Within PBEsol, ZrMnPt₂ in P4/mmm, #123 (on the lattice of ZrMnRh2) is found to have a mean density of states in a window of roughly ±0.4 eV centred on E_F of 0.908 states/eV per atom and a largest local spin magnetic moment μ_spin of 3.050 μB. Within PBEsol, Zr₂Co₂Ni in Immm, #71 is found to have a mean atomic volume of 14.6 Å³ per atom. ScWO₄ in Cmmm, #65 was studied in LDA, where its mean density of states in a window of roughly ±0.2 eV centred on E_F equals 0.367 states/eV per atom. BaIr₂Cd₅ in Immm, #71 (on the lattice of BaIr2In5) was studied in r2SCAN, where its mean nearest-neighbor separation equals 2.808 Å and its average first-shell bond length around the Cd site equals 2.738 Å. Within HSE12s, Ag₂HgGeSe₄ in Pmn2₁, #31 is found to have a calculated bandgap energy of 0.71 eV. Within HSE06, Ge₅Se₅S in Cm, #8 is found to have a mean density of states in a window of roughly ±0.4 eV centred on E_F of 0.325 states/eV per atom. ordered ZrS₀.₅Se₁.₅ in P-1, #2 was studied in rev-vdW-DF2, where its heat of formation equals -1.44 eV atom⁻¹. Within PET-OMat-S (machine-learned potential), ordered InP₀.₂₅Sb₀.₇₅ in R3m, #160 (-2.25% uniaxial strain along [0001], other dimensions held) is found to have a strain energy per atom of 4.600 meV/atom and a stress along the uniaxial loading direction (positive for tension) of -1.911 GPa. HfGeO4 in I41/a was studied in MN12-L, where its calculated direct gap E_g,dir equals 5.325 eV. Ca₂GeSe₄ in P2₁/m, #11 was studied in PET-OMAD-S (machine-learned potential) (remark: without LO-TO splitting), where its maximum zone-center phonon frequency (no LO-TO splitting) equals 299 cm^-1. Ca₃In₂Ge₄ in C2/m, #12 was studied in WC, where its mean atomic volume equals 24.0 Å³ per atom. Within r2SCAN, TaTi₂C in Cmmm, #65 is found to have a mean atomic volume of 14.4 Å³ per atom. Y₅Mo₂O₁₂ in C2/m, #12 (+3% uniaxial strain along [100]) was studied in r2SCAN, where its net magnetic moment μ equals 0.05 μ_B/atom. TaMnRu₆ in P4/mmm, #123 was studied in PBEsol+DMFT, where its largest screened d-shell local moment in the paramagnetic phase equals 1.722 μB, its largest instantaneous d-shell magnetic moment equals 2.693 μB and its quasiparticle mass enhancement equals 1.718. Sr₃SnHf₂O₉ in P4/mmm, #123 (at 1.5 GPa) was studied in PBEsol, where its hole conductivity effective mass (directional harmonic mean) equals 1.274 m0. Within r2SCAN+rVV10, In₂B₂N₃P in R3m, #160 is found to have a mean atomic volume of 11.8 Å³ per atom. AuPF6 in F-43m was studied in r2SCAN, where its mean atomic volume equals 14.4 Å³ per atom. Within PBEsol, PdNiSn in P4/nmm, #129 is found to have a mean atomic volume of 15.6 Å³ per atom. Within LAK, Ba2Sc2Sn2O in I4/mmm (remark: doubtful: it includes the strain energy of another functional's geometry) is found to have a heat of formation of -1.37 eV atom⁻¹. Within PBEsol, ordered MgCu₂Si₀.₅Ge₀.₅S₃Se in Cm, #8 (at 10 GPa) is found to have a hole conductivity effective mass (directional harmonic mean) of 0.510 m0. stishovite (SiO₂) in P4₂/mnm, #136 was studied in r2SCAN, where its mean atomic volume equals 7.8 Å³ per atom. In experiments on it, the volume is 7.76 Å³/atom (diffraction). SnCd₃SeTe₃ in Amm2, #38 was studied in PBEsol+D3, where its calculated bandgap energy equals 0.00 eV. NbNi₃ in R-3m, #166 was studied in WC (remark: doubtful: it includes the strain energy of another functional's geometry), where its ΔE (vs. I4/mmm phase) equals 35.00 meV/atom. MgAl₂GeO₆ in R-3, #148 was studied in HSE06, where its lowest photon energy hν with α ≥ 10 μm⁻¹ equals 7.177 eV, its reflectance R at λ = 589 nm equals 6.318 %, its n at 589 nm equals 1.671, its k at 589 nm equals 0.000, its n at 193 nm equals 1.865 and its k at 193 nm equals 0.000.